Simulation summary

hexagonal CaAl2 (P6/mmm), started as P-3m1 by rSCAN (remark: doubtful: it includes the strain energy of another functional's geometry) => energy of formation -0.3 eV/atom; vs measured: CaAl2 (Fd-3m): formation enthalpy -100 kJ/mol
tetragonal PdMn (P4/mmm) by PET-OMat-S (machine-learned potential) (remark: doubtful: it relaxed to a cell whose proportions differ from the given one's by over 8%) => energy of formation -0.2 eV/atom
hexagonal WO3 (P6/mmm) by GGA-PBE => lattice constant a 7.459 Å, lattice constant c 3.834 Å, density 6.251 g/cm³, mean distance to the nearest neighbour 1.919 Å; vs measured: a = 7.298, c = 3.899 Å (powder, diffraction); WO3 (P21/c): density 7.16 g/cm³
monoclinic V3Mn3Sn2 (Pm) by revPBE (remark: doubtful) => density of states within about 0.2 eV of the Fermi level 0.714 states/eV per atom, spin polarisation near the Fermi level 9.29 %, largest spin moment on one atom 1.914 μB
tetragonal NbWAl6 (P4/mmm), at 8 GPa by r²SCAN => lattice constant a 3.757 Å, lattice constant c 8.259 Å, density 6.248 g/cm³, mean distance to the nearest neighbour 2.657 Å, shortest distance from Al to its first shell of neighbours 2.657 Å, longest distance from Al to its first shell of neighbours 2.814 Å
trigonal BiInGa2O6 (P-3m1) by SevenNet-0+D3(BJ) (machine-learned potential) => bulk modulus 160 GPa
delafossite CuAlO2 (R-3m) by GGA-PBE => lattice constant a 2.882 Å, lattice constant c 17.12 Å, density 4.957 g/cm³, mean distance to the nearest neighbour 1.895 Å; vs measured: a = 2.87, c = 16.98 Å (CsCl2I type), density 5.104 g/cm³ (rhombohedral, X-ray)
VW2NbS8 (P3m1), +1.5% biaxial strain in the (0001) plane by vdW-DF2 => largest spin moment on one atom 0.868 μB
monoclinic PtPd2NiSi4 (Pm), -2.4% biaxial strain in the (001) plane by PW91 => volume 14 Å³/atom
Y3TaO7 (C2221), -1% uniaxial strain along [010] by CHGNet 0.3.0 (machine-learned potential) => volume 14 Å³/atom; vs measured: unstrained Y3TaO7 (C2221): volume 13.17 Å³/atom (diffraction)
cubic Rb3Bi (Fm-3m) by SevenNet-l3i5 (machine-learned potential) => volume 48 Å³/atom
hexagonal HfZrRe2Si2 (P-62m) by GGA-PBE => lattice constant a 6.980 Å, lattice constant c 6.836 Å, density 12.06 g/cm³, mean distance to the nearest neighbour 2.590 Å
Zn3SeTe2 (P3m1) by Stillinger-Weber (force field) => bulk modulus 69 GPa
rock-salt zinc oxide (Fm-3m) by LAK => computed smallest direct gap 2.918 eV; vs measured: ZnO (P63mc): band gap 3.37 eV (powder, 10 K, photoluminescence)
hexagonal zinc telluride (P63mc) by GGA-PBE => density 5.419 g/cm³, mean distance to the nearest neighbour 2.676 Å, lattice constant a 4.362 Å, lattice constant c 7.178 Å, mean distance from the Te site to its 4 nearest neighbours 2.678 Å; vs measured: a = 4.31, c = 7.09 Å (wurtzite, 298 K); ZnTe (F-43m): density 5.7 g/cm³ (300 K)
gallium nitride by RPBE => elastic Debye temperature 583.4 K; vs measured: Debye temperature 600 K (wurtzite)
hexagonal tantalum phosphide (P-6m2) by SCAN => volume 16 Å³/atom
orthorhombic Li2ZnCrF7 (Ima2) by PBE+U => net moment 0.3 μB/atom
cubic Cu3Au (Pm-3m), on the lattice of Ag3Au by GGA-PBEsol => mean distance to the nearest neighbour 2.868 Å, mean distance from the Cu site to its 12 nearest neighbours 2.868 Å
cubic RuNi2Ge (Fm-3m) by PBE+rVV10L => density of states within about 0.2 eV of the Fermi level 1.321 states/eV per atom, mean Fermi velocity 1.683 10⁵ m/s
monoclinic Co5Ge2Si3 (C2/m), +1.5% biaxial strain in the (001) plane by GGA-PBEsol => volume 11 Å³/atom
monoclinic InGa3N4 (Cm), -0.5% biaxial strain in the (100) plane by LDA => hole mass (harmonic mean over directions) 0.287 m_e
trigonal vanadium disulfide (P-3m1) by PBE+D3(BJ) => lowest optical phonon at the zone centre (negative if imaginary) 256.6 cm⁻¹
hexagonal nickel selenide by MACE-MPA-0 (machine-learned potential) => volume 16 Å³/atom; vs measured: volume 15.51 Å³/atom (diffraction)